DFT results

SnTiBr6 (space group C2/m) by rev-vdW-DF2 (remark: doubtful) -> CBM effective mass 0.96 m_e
SiN2 (space group Pa-3) by LDA (remark: doubtful) -> CBM effective mass 0.55 m_e
RbNbCl6 (space group C2/m), cell parameters taken from RbVCl6 by HSE -> CBM effective mass 1.71 m_e
C7H5IO2 (space group P21) by rVV10 -> CBM effective mass 4.20 m_e
rhodochrosite (manganous carbonate) (space group R-3c), uniaxial strain ε = -1% along [0001] by GGA-PBEsol -> CBM effective mass 1.39 m_e
ordered Hg0.375Mg0.625S0.875Se0.125 (space group P3m1), +1% isotropic strain within the (0001) plane by r²SCAN -> CBM effective mass 0.19 m_e
S (space group P3221), +4.5% biaxial strain in the (11-20) plane by TASK (remark: doubtful) -> CBM effective mass 0.73 m_e
CoPS (cobalt phosphosulphide) (space group P21/c) by r²SCAN -> CBM effective mass 1.52 m_e
zinc-blende cadmium(II) selenide (space group F-43m), uniaxial strain ε = +2.25% along [111] by GGA-PBEsol -> CBM effective mass 0.05 m_e; vs experiment: CdSe (F-43m): electron mass 0.119 m_e (film, doped, 10.5 nm, 4.2 K, cyclotron resonance)
BeCd2SSe2 (space group Imm2) by GGA-PBEsol -> CBM effective mass 0.13 m_e
Mg2CdAs2O8 (space group P-1), cell parameters taken from Mg2CuAs2O8 by GGA-PBEsol (remark: doubtful) -> CBM effective mass 0.37 m_e
Cs2Rb2KCuSb2 (space group R-3m), (10-10) plane strained biaxially by +2%, remaining dimensions unchanged by GGA-PBEsol -> CBM effective mass 0.18 m_e
ordered Hg0.5Zn0.5O (space group R-3m), (10-10) plane strained biaxially by -2.4%, remaining dimensions unchanged by GGA-PBEsol (remark: doubtful) -> CBM effective mass 0.39 m_e
InAlSe2 (space group C2/c) by r²SCAN -> CBM effective mass 0.26 m_e
C4H6N2O4 (space group P-1), under 3 GPa pressure by LDA (remark: doubtful) -> CBM effective mass 4.12 m_e
BiAs5Se6Te3 (space group P3m1) by optB88-vdW -> CBM effective mass 0.10 m_e